Crystal & Space group & Case & Method & Result & experiment \\
\hline
C$_2$MoNb & #189 & - & r2SCAN & heat of formation -0.2 eV/atom & - \\
Bi$_2$Ru & #12 & - & PBEsol & θ$_D$ from elastic constants 127.0 K & - \\
PS$_2$Sc$_4$Se & #10 & biaxially strained by +2% in the (100) plane, cell otherwise fixed & PET-OMat-S (machine-learned potential) & ΔE vs. the undeformed cell 9.029 meV/atom; mean in-plane stress (negative in compression) 3.657 GPa & - \\
YTaN2O & P3221 & - & HSE06 & calculated minimum vertical band gap 2.982 eV & YTaN2O (alloy, Pnma): band gap = 2.1 eV (diffuse reflectance) \\
BiBrPo & #156 & - & HSE06+D3(BJ) & heat of formation -0.6 eV/atom & - \\
FGaN & #12 & - & sX-LDA & calculated energy band gap 2.7 eV & - \\
Cr3Ge & Fm-3m & +1% biaxial strain in the (111) plane & LDA & magnetic moment per atom 0.0 Bohr magnetons per atom & - \\
r-BN & - & - & rVV10 & calculated energy band gap 4.1 eV & optical gap = 5.95 eV (3-layer polytype, 8 K, micro-photoluminescence) \\